Compound & Symmetry & System & experiment & Functional & Remark & Result \\
\hline
Cd2MgWO6 & P21/c & - & - & DD-RSH-CAM & - & onset of the high-absorption region (α ≥ 10/μm) 5.153 eV; power reflection coefficient at 589 nm 13.42 %; refractive index at 589 nm 2.156; optical extinction coefficient at a wavelength of 589 nm 0.000; refractive index at 193 nm 1.929; optical extinction coefficient at a wavelength of 193 nm 1.758 \\
alpha-nickel sulphide & P6$_{3}$/mmc, No. 194 & -1.5% equibiaxial strain in (0001) & unstrained NiS (P63/mmc): volume = 13.60 Å³/atom (diffraction) & PET-OMAD-S (machine-learned potential) & - & V/N 12.6 Å³ per atom \\
MgLu3Rh3Cu2 & Amm2 & - & - & GGA-PBEsol & - & V/N 17.6 Å³ per atom \\
orthorhombic zirconium titanium tantalum nitride Zr$_{4}$TiTaN$_{6}$ & Amm2, No. 38 & - & - & GGA-PBEsol & - & V/N 11.2 Å³ per atom \\
trigonal germanium(IV) selenide (GeSe$_{2}$) & P3$_{1}$21, No. 152 & - & GeSe2 (P21/c): band gap = 2.5 eV (crystalline) & r²SCAN & - & computed smallest direct gap 1.558 eV \\
tetragonal silver tetrathioarsenate (Ag$_{3}$AsS$_{4}$) & I$\bar{4}$2m, No. 121 & - & - & r²SCAN & - & computed smallest direct gap 0.800 eV \\
rhombohedral GeTeF$_{6}$ & R$\bar{3}$, No. 148 & - & - & GGA-PBEsol & without LO-TO splitting & highest optical phonon frequency at Γ 485 cm⁻¹ \\
tetragonal rhodium zinc arsenide Rh$_{4}$Zn$_{3}$As & I4/mmm, No. 139 & - & - & r²SCAN & - & density of states N(E) averaged over approximately E$_{F}$ ± 0.2 eV 0.245 states/eV per atom \\
Zr4SnSe10 & C2/m & - & - & GFN1-xTB (tight binding) & doubtful: it relaxed to a cell whose proportions differ from the given one's by over 8% & V/N 23.4 Å³ per atom \\
orthorhombic SnHgK$_{2}$S$_{2}$Te$_{2}$ & Fmm2, No. 42 & - & - & PET-MAD-S 1.6 (machine-learned potential) & - & formation enthalpy -0.69 eV atom⁻¹ \\
tetragonal CdPb$_{5}$Se$_{3}$S$_{3}$ & P4/mmm, No. 123 & - & - & HSE & - & computed smallest direct gap 0.768 eV; hole effective mass m$_{h}$* harmonically averaged over directions 0.142 m_0 \\
Zr2Ti2Au & Cmmm & - & - & GGA-PBEsol & without LO-TO splitting & highest optical phonon frequency at Γ 247 cm⁻¹ \\
orthorhombic Al$_{4}$Ga$_{3}$N$_{3}$As$_{4}$ & Imm2, No. 44 & shear strain of +6.75% between the [010] and [001] directions & - & MACE-MPA-0 (machine-learned potential) & doubtful: it relaxed to a cell whose proportions differ from the given one's by over 8% & strain energy per atom 10.32 meV/atom; tangential stress 2.846 GPa \\
tetragonal AlNaSiSe$_{4}$ & I$\bar{4}$, No. 82 & - & - & HSE & - & computed band gap E$_{g}$ 4.06 eV \\
cubic rubidium potassium zinc telluride RbKZnTe & F$\bar{4}$3m, No. 216 & - & - & GGA-PBEsol & - & lowest q = 0 optical phonon frequency ν$_{opt}$ (minus sign if imaginary) 47.90 cm⁻¹; average ε$_{∞}$ 7.103; n$_{avg}$ (long-wavelength limit, mean over directions) 2.665; birefringence Δn (n$_{e}$ − n$_{o}$) 0.000 \\
chalcopyrite cadmium silicon diarsenide & - & - & band gap = 1.6 eV & PBEsol0 & - & computed smallest direct gap 1.994 eV \\
tetragonal AuK$_{3}$Cs$_{2}$O$_{2}$Te & P$\bar{4}$m2, No. 115 & lattice parameters set to K$_{3}$Rb$_{2}$AuO$_{2}$Te values & - & HSE & - & computed band gap E$_{g}$ 2.42 eV \\
monoclinic In$_{2}$CaSiO$_{6}$ & Cc, No. 9 & -3.6% equibiaxial strain in (001) & - & r²SCAN & - & strain energy per atom 20.48 meV/atom; average in-plane stress (tensile positive) -6.918 GPa \\
monoclinic sodium selenide Na$_{2}$Se$_{5}$ & C2/m, No. 12 & - & - & B1WC & - & computed band gap E$_{g}$ 1.10 eV \\
anhydrous magnesium chloride (MgCl$_{2}$) & - & atomically thin sheet, in-plane strain: +1%, biaxial & - & HSE12s & - & VBM depth below vacuum 9.45 eV \\
tetragonal SiSn & I$\bar{4}$, No. 82 & +0.8% equibiaxial strain in (001) & - & GW (G0W0 from HSE06) & - & computed smallest direct gap 1.524 eV \\
triclinic C$_{6}$H$_{12}$N$_{2}$S$_{4}$ & P$\bar{1}$, No. 2 & - & - & HISS & - & computed smallest direct gap 1.627 eV \\
CClN & I4mm & at 1.5 GPa & - & r²SCAN & - & computed smallest direct gap 5.550 eV \\
YPd2Al3 & P6/mmm & - & - & PET-OMAD-S (machine-learned potential) & - & formation enthalpy -0.87 eV atom⁻¹ \\
trigonal intermetallic LaLuCu$_{2}$Ni$_{2}$ & P$\bar{3}$m1, No. 164 & - & - & GGA-PBEsol & - & density of states N(E) averaged over approximately E$_{F}$ ± 0.2 eV 0.620 states/eV per atom \\
cubic intermetallic MgLa$_{3}$Ru & Pm$\bar{3}$m, No. 221 & +0.5% equibiaxial strain in (001) & - & HSE & - & density of states N(E) averaged over approximately E$_{F}$ ± 0.2 eV 0.599 states/eV per atom \\
orthorhombic intermetallic Au$_{9}$Li$_{2}$Cu & Cmmm, No. 65 & - & - & GGA-PBEsol & - & density of states N(E) averaged over approximately E$_{F}$ ± 0.4 eV 0.268 states/eV per atom; modulus of rigidity (Hill average) 30.24 GPa; isotropic Young's modulus in the Voigt–Reuss–Hill (VRH) scheme 84.21 GPa; Poisson's ratio ν$_{H}$ in the Hill approximation 0.393; polycrystalline longitudinal sound velocity 3.235 km/s; S-wave velocity of the polycrystalline material 1.360 km/s \\
Ag3Au3Sn2 & R3m & on the lattice of Ag3Cu3Sn2 & - & r²SCAN & - & density of states N(E) averaged over approximately E$_{F}$ ± 0.2 eV 0.232 states/eV per atom \\
tetragonal strontium platinum boride SrPt$_{3}$B & P4mm, No. 99 & - & - & GGA-PBEsol & - & density of states N(E) averaged over approximately E$_{F}$ ± 0.2 eV 0.355 states/eV per atom; modulus of rigidity (Hill average) 50.54 GPa; isotropic Young's modulus in the Voigt–Reuss–Hill (VRH) scheme 137.7 GPa; single-crystal elastic constant C11 225.7 GPa; single-crystal elastic constant C12 141.2 GPa; single-crystal elastic constant C13 132.4 GPa \\
monoclinic chromium zirconium titanium nitride Cr$_{2}$ZrTiN$_{4}$ & C2/m, No. 12 & parallel spins & - & GGA-PBEsol & - & V/N 9.5 Å³ per atom \\
tetragonal intermetallic LuGaSn$_{2}$ & P4/nmm, No. 129 & - & - & r²SCAN-L & doubtful: it includes the strain energy of another functional's geometry & formation enthalpy -0.27 eV atom⁻¹ \\
monoclinic Ca$_{6}$SiGe$_{5}$ & C2, No. 5 & - & - & r²SCAN & - & ρ 3.566 g cm⁻³; nearest-neighbor distance averaged over all atoms 2.821 angstrom; a 9.190 angstrom; lattice parameter b 10.78 angstrom; c lattice constant 6.059 angstrom; β (conventional cell) 101.4 deg \\